First-principles data

At the PBEsol+D3(BJ) level, moissanite-6H (SiC) shows an electron band mass of 0.49 m_0. Experiment gives it an electron mass of 0.69 m_e (6H). According to DFT-r2SCAN, 2H-ZnS has a mass density of 4.129 g/cc, an average distance from each atom to its closest neighbor of 2.334 angstrom, a cell length a of 3.808 angstrom, a unit cell dimension c of 6.242 angstrom and an avg. NN distance at the S site (4 neighbors) of 2.335 angstrom. Measurements on it find a density of 4.09 g/cm³ (wurtzite 2H, X-ray density) and a = 3.823, c = 6.256 Å (2H wurtzite, pure end member of linear composition fit). At the DFT-PBEsol level, β′-ZnAg (Pm-3m) shows a mass density of 9.497 g/cc, an average distance from each atom to its closest neighbor of 2.700 angstrom, a cell length a of 3.117 angstrom and an avg. NN distance at the Zn site (8 neighbors) of 2.700 angstrom. Measurements on it find a = 3.156 Å (CsCl type). According to PBE+D4, Cd2 S3 Se1 Zn2 (P3m1) (uniaxial strain ∥ [0001]: +0.5%) has a V/N of 23.2 A^3/atom. According to PET-OMat-S+D3(BJ) (machine-learned potential), LiGaCl4 (C2/m) (+3% uniaxial strain along [010]) has an E_strain of 3.393 meV atom⁻¹ and a uniaxial stress σ (positive in tension) of 1.675 GPa. At the SCAN level, Ge1 Se1 (Ibam) (remark: doubtful: it includes the strain energy of another functional's geometry) shows a formation energy from the elements of -0.09 eV per atom. Measurements on Ge1 Se1 (Pnma) find a formation enthalpy of -50.3 kJ/mol (298.15 K). At the DFT-PBEsol level, Co3 Si1 Sn3 (Cm) shows a V/N of 16.3 A^3/atom. At the DFT (LDA) level, body-centered cubic Ru shows a V/N of 13.6 A^3/atom. When Ru (P63/mmc) is measured, the volume is 13.57 Å³/atom (diffraction).